Simulation summary

formula, symmetry, case, theory, remark, result, measured
Zr4Fe2Ni2Bi3Sb, C2, -, r2SCAN-L, -, calculated VBM–CBM gap 0.60 eV, -
Sc2CuAuC, P4/mmm, at a pressure of 4 GPa, HSE03, without LO-TO splitting, highest-frequency Γ mode without LO–TO splitting 714 cm^-1, -
Cd3Zn2SeTe4, I-4m2, -, r²SCAN, -, hole conductivity effective mass (directional harmonic mean) 0.226 m₀, -
LaHgHfAs3, P2_1/m, -, MACE-MPA-0 (machine-learned potential), -, wavenumber of the lowest-lying optical phonon at the Brillouin zone centre (negative if imaginary) 33.54 cm^-1, -
CsLuSTe, R3m, in the CsLaSTe lattice, GGA-PBEsol, -, calculated VBM–CBM gap 1.60 eV, -
TiZr4, R-3m, -, MACE-MPA-0 (machine-learned potential), -, C11 125.8 GPa; C12 82.97 GPa; C13 67.33 GPa; C33 143.3 GPa; C44 5.58 GPa, -
Ga2S2Te, I4_1md, "+3% strain along the [100] axis, no transverse cell relaxation", HSE03, -, calculated min. direct gap 2.773 eV, -
AcZn2VN4, I-42m, under uniaxial strain of +2% in the [001] direction, r²SCAN, without LO-TO splitting, highest-frequency Γ mode without LO–TO splitting 792 cm^-1, -
MgZn2Se3, Imm2, -, r²SCAN, -, lattice constant a 4.066 Å; b 12.22 Å; unit-cell parameter c 5.770 Å; ρ_calc 4.540 g/cm3; average nearest-neighbor distance 2.471 Å, -
Ta2VC3, P4/mmm, -, r²SCAN, -, atomic volume 10.5 Å^3/atom, -
Ta2NbRu, P4/mmm, -2.25% biaxial strain in the (100) plane, GGA-PBEsol, without LO-TO splitting, highest-frequency Γ mode without LO–TO splitting 270 cm^-1, -
HgZn4Te4S, I-4, -, HSE, -, atomic volume 28.0 Å^3/atom, -
YInO3, Pnma, -, SevenNet-0 (machine-learned potential), -, "VRH shear modulus G 52.29 GPa; isotropic Young's modulus in the Voigt–Reuss–Hill (VRH) scheme 139.4 GPa; largest normal-mode wavenumber at the simulation cell's Brillouin-zone center 593.2 cm^-1; polycrystalline Poisson's ratio ν (Hill average) 0.333; longitudinal wave velocity of the polycrystalline aggregate 5.786 km/s; speed of sound (shear waves, polycrystal) 2.898 km/s", -
Cs3H2F, Immm, +1.5% (001) biaxial strain, DD-RSH-CAM+SOC, -, calculated VBM–CBM gap 5.49 eV, -
MgCd5S6, R3, in the MgCd5Se6 lattice, HSE, -, calculated VBM–CBM gap 2.13 eV, -
InZnGaAl2, I4mm, -, PET-OMAD-S (machine-learned potential), -, atomic volume 19.0 Å^3/atom, -
Nb2Os, P-3m1, -, MACE-MPA-0 (machine-learned potential), -, atomic volume 16.7 Å^3/atom, -
Nb10SnPb, C2/m, under uniaxial strain of -2.25% in the [100] direction, HSEsol, -, DOS near EF (about ±0.4 eV) 0.623 states/eV per atom; strain energy Es 4.122 meV atom⁻¹; uniaxial tensile stress (negative in compression) -3.108 GPa, -
Cu2ZnSnSeTe3, Cm, -, SCAN, -, calculated VBM–CBM gap 0.00 eV, -
CoPtGeSi, Pmc2_1, -, MACE-MPA-0 (machine-learned potential), -, wavenumber of the lowest-lying optical phonon at the Brillouin zone centre (negative if imaginary) 82.60 cm^-1, -
tellurium trioxide (TeO3), R-3c, under uniaxial strain of +3% in the [0001] direction, r2SCAN+D3(BJ), -, ε(0) 12.9, -
Al5PAsSb3, Imm2, -, N12, -, hole conductivity effective mass (directional harmonic mean) 0.216 m₀, -
epsilon-indium sulphide, -, at a pressure of 4 GPa, r²SCAN, without LO-TO splitting, highest-frequency Γ mode without LO–TO splitting 368 cm^-1, "In2S3 (beta, I41/amd) at ambient pressure: highest zone-centre phonon 368 cm⁻¹ (300 K, Raman)"
CsScTe2, R-3m, -, SevenNet-l3i5 (machine-learned potential), -, heat of formation -1.26 eV atom⁻¹, -